crystal & space group & case & expt. & method & remark & result \\
\hline
Se & Pmma, No. 51 & - & Se (P21/c): volume = 28.47 Å³/atom (173 K, diffraction) & vdW-DF2 & - & volume per atom 26.8 Å3/atom \\
Co2VAsO7 & Cm, No. 8 & - & - & PBE+U & - & magnetic moment per atom 0.00 μB/atom \\
In3PAs2 & I-4m2, No. 119 & - & - & DFT-LDA & - & minimum optical phonon frequency ω_min at the Γ point (imaginary modes negative) 51.51 cm-1 \\
MnCoB8 & P2/m, No. 10 & +3% biaxial strain in the (001) plane & - & DFT (PBE) & - & unit-cell parameter a 4.750 Å; unit-cell edge length b 3.037 Å; lattice constant c 5.255 Å; D_calc 4.388 g cm⁻³; avg. NN distance rNN 1.780 Å; min. Mn–1NN distance 2.025 Å \\
FeAs & Fm-3m, No. 225 & - & - & WC & not the ground state & magnetic moment per atom 1.16 μB/atom \\
InGaAlAs3 & P3m1, No. 156 & - & - & MACE-MPA-0 (machine-learned potential) & without LO-TO splitting & highest Γ-point phonon frequency 334 cm-1 \\
IrCo2 & Immm, No. 71 & - & - & WC & doubtful: it includes the strain energy of another functional's geometry & ΔHf 0.06 eV per atom \\
GaIn3O6 & Pm, No. 6 & +3% uniaxial strain along [100], other dimensions held & - & optB88-vdW & - & effective mass of electrons 0.14 mₑ \\
Sc6CdB2Sb & P4/mmm, No. 123 & +2.4% uniaxial strain along [001] & - & DFT (PBE) & - & electronic density of states near the Fermi level (within about 0.2 eV) 0.676 states/eV per atom \\
simple cubic Bi & Pm-3m & - & Bi (R-3m): volume = 35.38 Å³/atom (diffraction) & r2SCAN+D3(BJ) & - & volume per atom 33.9 Å3/atom \\
Ge4STe3 & Pm, No. 6 & - & - & DFT (PBEsol) & - & unit-cell parameter a 7.067 Å; unit-cell edge length b 4.070 Å; lattice constant c 7.287 Å; D_calc 5.914 g cm⁻³; avg. NN distance rNN 2.696 Å; interaxial angle β in the conventional cell 109.1 deg \\
K2TaSbO6 & P4/mmm, No. 123 & - & - & DFT (PBEsol) & doubtful & hole conductivity effective mass (directional harmonic mean) 1.207 mₑ \\
Hg2Sn2S3Te & Pmmm, No. 47 & - & - & DFT (PBE) & - & D_calc 7.149 g cm⁻³; avg. NN distance rNN 2.857 Å; unit-cell parameter a 4.078 Å; unit-cell edge length b 6.024 Å; lattice constant c 8.154 Å; average of the 6 shortest interatomic distances from the Hg site 2.929 Å \\
MnAu2 & I4/mmm & - & saturation moment per atom = 1.16 μB (in a saturating field, field-induced ferromagnetic state, above 20 kOe) & DFT (PBEsol) & - & magnetic moment per atom 1.34 μB/atom \\
WNbS2Se2 & P3m1, No. 156 & - & - & optB88-vdW & - & ΔHf -0.91 eV per atom \\
Sr2GeMnO6 & P-3m1, No. 164 & at 3 GPa & - & DFT (PBE) & not the ground state & maximum site-projected spin moment 2.673 Bohr magnetons \\
Al4TeSe2S & Cm, No. 8 & - & - & PET-OMat-S (machine-learned potential) & - & minimum optical phonon frequency ω_min at the Γ point (imaginary modes negative) -117.5 cm-1 \\
YAlO3 & I4/mcm, No. 140 & - & YAlO3 (P63/mmc): volume = 12.34 Å³/atom (diffraction) & DFT-LDA & - & volume per atom 9.7 Å3/atom \\
perovskite KMgF3 & Pm-3m, No. 221 & - & - & GW (G0W0@PBE) & - & calculated lowest direct band-gap energy E_dir 11.69 eV \\
B2NP & P-6m2, No. 187 & at 1 GPa & - & BLYP+D3(BJ) & - & calculated VBM–CBM gap 0.53 eV \\
V2S3Se & - & two-dimensional structure & - & DFT-LDA & - & electronic density of states near the Fermi level (within about 0.2 eV) 0.924 states/eV per atom; spin polarization P close to the Fermi level -11.41 %; maximum site-projected spin moment 0.323 Bohr magnetons \\
Pb3Sn2Se2Te3 & I4mm, No. 107 & +1.5% uniaxial strain along [110] & - & DFT (PBEsol) & doubtful: the k-points may have missed a band edge, or a crossing of bands & calculated VBM–CBM gap 0.28 eV \\
Zr2CoCu & Pm, No. 6 & - & - & DFT (PBEsol) & - & unit-cell parameter a 3.280 Å; unit-cell edge length b 4.054 Å; lattice constant c 5.190 Å; D_calc 7.719 g cm⁻³; avg. NN distance rNN 2.627 Å; interaxial angle β in the conventional cell 108.1 deg \\
L-SbOF & - & - & - & PBE+D3(BJ) & - & static k value 19.7 \\
InAlO3 & R32, No. 155 & - & - & r2SCAN meta-GGA & - & volume per atom 10.5 Å3/atom \\
As6SSe4Te4 & - & two-dimensional structure & - & r2SCAN meta-GGA & - & avg. NN distance rNN 2.551 Å; thickness excluding van der Waals radii 6.897 Å; unit-cell parameter a 6.824 Å; unit-cell edge length b 11.77 Å; average of the 6 shortest interatomic distances from the As site 2.831 Å \\
FePt2Ni & P4/mmm, No. 123 & +1% biaxial strain in the (110) plane & - & DFT (PBEsol) & doubtful & electronic density of states near the Fermi level (within about 0.2 eV) 0.823 states/eV per atom; Fermi-surface average of vF 3.336 10⁵ m/s \\
Na4MoWO8 & F-43m, No. 216 & +2.4% uniaxial strain along [110] & - & optB88-vdW & - & hole conductivity effective mass (directional harmonic mean) 3.721 mₑ \\
AuBiNb2O6 & Pmm2, No. 25 & -4.5% biaxial strain in the (100) plane & - & DFT (PBEsol) & - & unit-cell parameter a 3.797 Å; unit-cell edge length b 7.258 Å; lattice constant c 4.442 Å; D_calc 9.330 g cm⁻³; avg. NN distance rNN 2.040 Å; min. Au–1NN distance 2.671 Å \\
AlTaO4 & Cmmm, No. 65 & - & AlTaO4 (C2/m): volume = 11.73 Å³/atom (diffraction) & r2SCAN meta-GGA & - & volume per atom 10.3 Å3/atom \\
In2GaAlO6 & R3, No. 146 & - & - & revTPSS & - & calculated lowest direct band-gap energy E_dir 2.034 eV \\
SnGeO4 & Cmmm & - & - & DFT (PBEsol) & - & calculated VBM–CBM gap 0.59 eV \\